First-principles data

CAM-B3LYP predicts that Nb substituting for Zr (site 3 of 6) in Zr6O11 [Pmm2] (8.33% Nb) (remark: doubtful) has a computed maximum bandgap in the neighbourhood of the Fermi energy of 4.016 eV.

HSE06 hybrid DFT predicts that a (1 1 0)-oriented tetragonal ScZr$_{3}$Cu$_{4}$ surface [No. 123] (11.3 Å thick film) has a computed band gap of 0.00 eV.

mBEEF predicts that SnMoPtSe6 [Cm] (remark: doubtful: it includes the strain energy of another functional's geometry) has a heat of formation of -0.24 eV atom⁻¹.

DFT (PBEsol) predicts that a (1 0 0)-oriented tetragonal AgZnPO$_{4}$ surface [No. 82] (5.1 Å thick film) has a γ$_{surf}$ of 0.54 J/m².

HISS gives a (1 1 0)-oriented tetragonal Pd$_{5}$Ni surface [No. 123] (3.8 Å thick film) a computed band gap of 0.00 eV.

DFT (PBEsol) predicts that a Ga$_{Al}$ center (site 2 of 4) in monoclinic Hf$_{3}$NbAl$_{8}$ [No. 8] (1 in every 24 substituted) has a ΔE$_{sub}$ of -0.06 eV.

GW (G0W0 from r²SCAN) gives monoclinic ordered AlAs$_{0.6}$Sb$_{0.4}$ [No. 8] a computed maximum bandgap in the neighbourhood of the Fermi energy of 1.627 eV and a computed HOMO-LUMO energy gap ΔE$_{HL}$ of 1.627 eV.

HSE06 hybrid DFT gives the (110) surface of La2AsSe [P4/mmm] (9.1 Å film) a computed band gap of 0.00 eV.

HSE06 hybrid DFT predicts that a S$_{O}$ center in cubic SrLa$_{2}$O$_{4}$ [No. 227] (1 in every 16 substituted) has a computed maximum bandgap in the neighbourhood of the Fermi energy of 4.570 eV and a computed HOMO-LUMO energy gap ΔE$_{HL}$ of 4.570 eV.

DFT (PBEsol) gives a (0 0 1)-oriented orthorhombic ScGe$_{2}$ surface [No. 63] (7.6 Å thick film) a computed band gap of 0.00 eV. When bulk ScGe2 (Cmcm) is measured, the band gap is 0 eV (a metal, no gap).

rVV10 gives a two-dimensional (2D) nanosheet of monoclinic ordered NiSe$_{1.5}$S$_{0.5}$ [No. 12] (2-layer) an electron work function of 5.28 eV.

DFT (PBEsol) predicts that a Se$_{As}$ center (site 1 of 2) in hexagonal Al$_{3}$PAs$_{2}$ [No. 186] (1 in every 16 substituted) (remark: doubtful) has a ΔE$_{sub}$ of 0.37 eV.

MS-B86bl gives Ni substituting for Si in Ir2Si [Pnma] (1 in 8) (remark: doubtful: it includes the strain energy of another functional's geometry) a ΔE$_{sub}$ of 1.89 eV.

r²SCAN+D3(BJ) gives a S$_{Se}$ center in 2H-NbSe$_{2}$ (1 in every 16 substituted) an a-axis length of 3.459 Å, a unit-cell edge length c of 12.47 Å, an avg. dopant–NN distance (3 neighbors) of 2.444 Å and a relative change in volume per atom of -0.749 %.

DD-r²SCANH predicts that monoclinic ordered Mg$_{0.4}$Zn$_{0.6}$S$_{0.8}$Se$_{0.2}$ [No. 8] has a computed maximum bandgap in the neighbourhood of the Fermi energy of 4.060 eV and a computed HOMO-LUMO energy gap ΔE$_{HL}$ of 4.060 eV.

r2SCAN meta-GGA gives orthorhombic BaSr$_{2}$InGaSn$_{2}$ [No. 44] a DOS within ~0.4 eV of E$_{F}$ of 0.322 states/eV per atom and a mixing enthalpy with respect to Imm2 Ba$_{3}$InGaSn$_{2}$ and Imm2 Sr$_{3}$InGaSn$_{2}$ of 15.18 meV/atom.

HSE06 hybrid DFT predicts that the (001) surface of YNi4As2 [P42/mnm] (5.6 Å film) has a DOS within ~0.2 eV of E$_{F}$ of 0.485 states/eV per atom.

HSE06 hybrid DFT predicts that a (1 0 0)-oriented tetragonal SrPtAl$_{2}$Si surface [No. 107] (6.3 Å thick film) has an electron work function of 3.92 eV.

r2SCAN meta-GGA gives Si substituting for C (site 2 of 2) in Nb4WC2N3 [P3m1] (25% Si) an a-axis length of 2.962 Å, a unit-cell edge length c of 15.03 Å, an avg. dopant–NN distance (6 neighbors) of 2.700 Å and a relative change in volume per atom of 4.067 %.

HSE06 hybrid DFT gives monoclinic Na$_{2}$CrF$_{4}$ [No. 14] a magnetic moment per atom of 0.57 μB/atom.

r2SCAN meta-GGA gives a Pt$_{Rh}$ center in tetragonal Nb$_{5}$Ir$_{4}$Rh [No. 123] (1 in every 4 substituted) a ΔE$_{sub}$ of -0.64 eV.

MS-B86bl gives trigonal Fe$_{2}$Co$_{3}$Pd [No. 156] (remark: doubtful: it includes the strain energy of another functional's geometry) a heat of formation of 0.08 eV atom⁻¹.

DFT (PBEsol) predicts that tetragonal Co$_{3}$Zn [No. 123] has a magnetic moment per atom of 1.08 μB/atom.

SOGGA11 gives a Hf$_{Mo}$ center in beta-MoB$_{2}$ (1 in every 8 substituted) (remark: doubtful: it includes the strain energy of another functional's geometry) a ΔE$_{sub}$ of -0.74 eV.